First-principles data

[PBE] ilmenite-type TaLiO₃ [R3̄]: calculated minimum vertical band gap = 4.556 eV; vs experiment: TaLiO3 (R3c): smallest direct gap = 4.9 eV (298 K)
[HSE06@PBE] alpha-HGaO2 [Pnma], (010) surface, 6.0 Å film: calculated minimum vertical band gap = 4.729 eV; vs experiment: HGaO2 (Pnma): band gap = 5.27 eV (film)
[HSE06@PBE] (001) α-cristobalite SiO₂ surface [P4₁2₁2], 8.5 Å thick: calculated minimum vertical band gap = 5.751 eV; vs experiment: bulk SiO2 (P42/mnm): optical gap = 8.75 eV (single crystal, 290 K, optical absorption threshold)
[PBE+D3] In3Al2As5 [Imm2]: calculated minimum vertical band gap = 0.560 eV
[PBE] (112̄0) rhombohedral BiNaTe₂ surface [R3̄m], 4.5 Å thick: calculated minimum vertical band gap = 1.745 eV
[PBEsol] rhombohedral ordered AlP₀.₅As₀.₅ [R3m]: calculated minimum vertical band gap = 2.123 eV
[PBEsol] ilmenite SnCdO₃: calculated minimum vertical band gap = 1.190 eV; vs experiment: band gap = 3.07 eV (ilmenite)
[HSE06@PBE] monoclinic Al₅PAs₃Sb [Cm]: calculated minimum vertical band gap = 1.449 eV
[PBE] (010) orthorhombic GaAl₂As₃ surface [Imm2], 12.2 Å thick: calculated minimum vertical band gap = 1.439 eV
[PBE] (101̄0) rhombohedral ordered Al₀.₅Ga₀.₅N surface [R3̄m], 4.3 Å thick: calculated minimum vertical band gap = 0.149 eV
[HSE06@PBE] MgCdS2 [P3m1], (11-20) surface, 4.0 Å film: calculated minimum vertical band gap = 3.982 eV
[LAK] trigonal Mg₃P₂ [P3̄m1]: calculated minimum vertical band gap = 3.022 eV; vs experiment: Mg3P2 (Ia-3): band gap = 1.6 eV (approximate value)
[HSE06@PBE] rhombohedral GaInSeTe [R3m], 2D sheet, 1 layer thick: calculated minimum vertical band gap = 2.452 eV
[HSE06@PBE] rhombohedral GaInSSe [R3m], 2D sheet, 2-layer slab: calculated minimum vertical band gap = 1.952 eV
[HSE06@PBE] α-As₂Te₃ [C2/m]: calculated minimum vertical band gap = 0.915 eV; vs experiment: band gap = 1.0 eV (monoclinic, 0 K)
[r²SCAN+D3(BJ)] In5GaSe4S2 [Cm], sheet, 1 layer: calculated minimum vertical band gap = 2.085 eV
[HSE06] Si2GeN4 [P21/m]: calculated minimum vertical band gap = 5.403 eV
[PBE] (101̄1) trigonal Te surface, 9.5 Å thick (remark: doubtful: the gap is so narrow that the bands may be crossed or inverted): calculated minimum vertical band gap = 0.131 eV; vs experiment: bulk Te (P3121): band gap = 0.33 eV (0 K, direct)
[PBEsol] (112̄0) rhombohedral AlGa₃InP₅ surface [R3m], 3.9 Å thick: calculated minimum vertical band gap = 2.017 eV
[r2SCAN] (111) cubic SrF₂ surface [Fm3̄m], 10.2 Å thick: calculated minimum vertical band gap = 7.285 eV
[HSE06@PBE] monoclinic As₂Se₃ [C2/m], 2D sheet, 2-layer slab: calculated minimum vertical band gap = 1.242 eV; vs experiment: bulk As2Se3 (phase not stated): smallest direct gap = 2.2 eV (single crystal, optical absorption and photoconduction)
[HSE06@PBE] (001) rock-salt NaBr surface, 14.8 Å thick: calculated minimum vertical band gap = 5.367 eV; vs experiment: bulk NaBr (NaCl structure, Fm-3m): band gap = 7.5 eV
[PBEsol] InGaPAs [Cm], (010) surface, 8.1 Å film: calculated minimum vertical band gap = 1.301 eV
[LAK] zinc-blende GaAs [F-43m]: calculated minimum vertical band gap = 1.424 eV; vs experiment: band gap = 1.43 eV (zincblende)
[PBEsol] monoclinic SrSO₃ [P2₁/m]: calculated minimum vertical band gap = 4.318 eV
[LDA] (110) InSb-I surface, 4.7 Å thick: calculated minimum vertical band gap = 1.265 eV; vs experiment: bulk InSb (sphalerite, F-43m): band gap = 0.18 eV (at Γ)
[HSE06] Sc2O3 [C2/m]: calculated minimum vertical band gap = 5.744 eV; vs experiment: Sc2O3 (Ia-3): band gap = 5.9 eV (single crystal)
[r²SCAN+D3(BJ)] cubic BAs [F-43m]: calculated minimum vertical band gap = 3.423 eV; vs experiment: smallest direct gap = 4.12 eV (zinc blende, 300 K, spectroscopic ellipsometry)
[r²SCAN+D4] (100) tetragonal ZnCd₂S₂Se surface [I4̄m2], 8.1 Å thick: calculated minimum vertical band gap = 1.945 eV
[LDA] (100) tetragonal Si₅C surface [I4̄m2], slab thickness 3.6 Å, H-passivated: calculated minimum vertical band gap = 0.985 eV
[PBEsol] K2PtH4 [I4/mmm], (100) surface, 8.5 Å film: calculated minimum vertical band gap = 2.739 eV
[HSE06@PBE] (100) tetragonal MgKSb surface [P4/nmm], 19.4 Å thick: calculated minimum vertical band gap = 1.589 eV